Lattice constant a: theory against experiment

Ni3InN (Pm-3m)
- experiment: 3.845 Å (powder diffraction)
- experiment: 3.862 Å (powder)
- calculated, GGA-PBEsol: 3.819 Å
- calculated, r²SCAN: 3.837 Å

TlF-I
- experiment: 3.783 Å (diffraction)
- calculated, rev-vdW-DF2: 3.748 Å

hexagonal Co2Ge (P63/mmc)
- experiment: 3.917 Å (NiAs type)
- experiment: 3.93 Å (NiAs type, composition may deviate from nominal)
- calculated, GGA-PBEsol: 3.948 Å
- calculated, GGA-PBE: 4 Å
- calculated, r²SCAN: 3.957 Å

chalcopyrite CuInSe2 (I-42d)
- experiment: 5.8 Å (chalcopyrite)
- experiment: 5.78 Å (chalcopyrite, 300 K)
- calculated, GGA-PBE: 5.869 Å
- calculated, r²SCAN: 5.804 Å
- calculated, HSE: 5.827 Å
- calculated, PBE0: 5.822 Å
- calculated, r2SCAN0: 5.794 Å

SnF4 (I4/mmm)
- experiment: 4.048 Å (SnF4 type)
- calculated, PBE0: 4.092 Å
- calculated, GGA-PBEsol: 4.105 Å
- calculated, HSE: 4.092 Å
- calculated, GGA-PBE: 4.161 Å
- calculated, LDA: 4.042 Å

Dy2FeGa8 (P4/mmm)
- experiment: 4.229 Å (Ho2CoGa8 type)
- calculated, GGA-PBE: 4.239 Å

LiMgPtSn (F-43m)
- experiment: 6.397 Å (diffraction)
- calculated, GGA-PBEsol: 6.415 Å
- calculated, r²SCAN: 6.433 Å

IrGe4 (P3121)
- experiment: 6.215 Å (hexagonal)
- experiment: 6.211 Å (hexagonal)
- experiment: 6.197 Å (290 K, X-ray diffraction)
- experiment: 6.209 Å (single crystal, 300 K, X-ray diffraction)
- calculated, r²SCAN: 6.235 Å